formula	space group	case	theory	remark	result	experimental value
GaAl2N3	P31m	-	HSE06 hybrid DFT	-	computed lowest direct bandgap 4.754 eV	GaAl2N3 (alloy, P63mc): band gap = 4.87 eV (film, optical transmittance and reflectance)
GaAl2NP2	Cm	-	r2SCAN meta-GGA	-	computed lowest direct bandgap 0.805 eV	-
HfW2O8	P-3m1	(0001) plane strained biaxially by -0.8%	DD-r2SCANH	-	computed lowest direct bandgap 6.852 eV	-
Sc4Se3SCl4	Fmm2	+2% biaxial strain in the (001) plane, other dimensions held	HSE06+D3(BJ)	-	computed lowest direct bandgap 2.659 eV; energy difference ΔE with respect to the unstrained lattice 8.222 meV atom⁻¹; mean in-plane normal stress in the tension-positive convention 2.702 GPa	-
Na2CuBi	Cmcm	-	HSE06 hybrid DFT	-	computed lowest direct bandgap 1.038 eV	-
Bi2S2Te	C2/m	uniaxial [100] strain of -1.5%	GLLB-SC	-	computed lowest direct bandgap 2.273 eV	-
BeO2	Pa-3	+2% biaxial strain in the (001) plane, other dimensions held	HSE06 hybrid DFT	-	computed lowest direct bandgap 6.603 eV	-
Sc2CuAgSn2S6	Cm	-	GW (G0W0@r2SCAN)	-	computed lowest direct bandgap 2.292 eV	-
Cu2Al2SeS3	C2	-	BLYP	-	computed lowest direct bandgap 1.651 eV	-
In3GaAlN5	R3m	(10-10) plane strained biaxially by +3%	HSE06 hybrid DFT	-	computed lowest direct bandgap 0.949 eV; energy difference ΔE with respect to the unstrained lattice 22.37 meV atom⁻¹; mean in-plane normal stress in the tension-positive convention 8.570 GPa	-
ordered Mg0.5Zn0.5O	P4/mmm	uniaxial [110] strain of -1.5%	HSE06 hybrid DFT	-	computed lowest direct bandgap 4.565 eV	Mg0.5Zn0.5O (alloy, P63mc): band gap = 4.5 eV (film)
Sn2F3Cl	Cmcm	-	DFT (PBEsol)	-	computed lowest direct bandgap 2.985 eV	-
Pb3CdTe4	Pmmm	(001) in-plane biaxial strain of +2%, no out-of-plane cell relaxation	HISS+SOC	doubtful: the gap is so narrow that the bands may be crossed or inverted	computed lowest direct bandgap 0.129 eV	-
B2NP	R3m	(10-10) in-plane biaxial strain of +4.5%, no out-of-plane cell relaxation	r2SCAN meta-GGA	-	computed lowest direct bandgap 0.863 eV	-
RbLiPtF6	P312	-	DFT-LDA	-	computed lowest direct bandgap 2.680 eV	-
InAl2N3	P3m1	-	SCAN0	-	computed lowest direct bandgap 3.228 eV	-
Ag2In2SeS3	C2	-	HSE12	-	computed lowest direct bandgap 1.732 eV	-
K3Ta2NbO9	Cmmm	-	HSE06 hybrid DFT	-	computed lowest direct bandgap 3.537 eV	-
wurtzite GaN	P63mc	+3% biaxial strain in the (11-20) plane, other dimensions held	DD-r2SCANH	-	computed lowest direct bandgap 3.029 eV	unstrained GaN (P63mc): band gap = 3.4 eV (bulk)
NaBiW2O8	I-4	-	DD-r2SCANH+SOC	-	computed lowest direct bandgap 4.829 eV	NaBiW2O8 (alloy, I41/a): band gap = 3.5 eV (300 K, optical transmission)
Ag2ZnSiS4	I-4	-	HSE06 hybrid DFT	-	computed lowest direct bandgap 2.957 eV	Ag2ZnSiS4 (monoclinic, Pc): band gap = 3.28 eV (direct)
Al6N5P	P31m	-	HSE06 hybrid DFT	-	computed lowest direct bandgap 4.408 eV	-
ZrSi4C5	P3m1	at the lattice parameters of TiSi4C5	RS-DDH	-	computed lowest direct bandgap 1.589 eV	-
ordered Mg0.8Zn0.2O	Immm	-	HSE06 hybrid DFT	-	computed lowest direct bandgap 5.464 eV	-
Na2CdSnTe4	I-4	-	DD-r2SCANH	-	computed lowest direct bandgap 2.406 eV	-
Cd4ZnS3Se2	Imm2	-	r2SCAN0	-	computed lowest direct bandgap 2.670 eV	-
TlIrS2	R-3m	-	HSE06 hybrid DFT	-	computed lowest direct bandgap 1.426 eV	-
CdAs2	I4_122	-	HSE06 hybrid DFT	-	computed lowest direct bandgap 1.501 eV	-
SrAl2Se4	I422	-	HSE06 hybrid DFT	-	computed lowest direct bandgap 4.081 eV	-
Cd2Hg2Zn3Te7	R3m	-	PBEsol0+SOC	-	computed lowest direct bandgap 1.328 eV	-
Na3LiSr2O4	Cm	+2% biaxial strain in the (100) plane, other dimensions held	HSE06 hybrid DFT	-	computed lowest direct bandgap 4.200 eV	-
Ba3SSe2	P-3m1	-	M06-HF	-	computed lowest direct bandgap 7.845 eV	-